DFT results

HSE gives Fr3HBr2 (P-3m1) a mean atomic volume of 47.0 A^3/atom.

rVV10 gives C14H8Se2 (Pbca) (1 GPa) a mean atomic volume of 10.6 A^3/atom. Measurements on C14H8Se2 (Pbca) at ambient pressure find a volume of 11.95 Å³/atom (293 K, diffraction).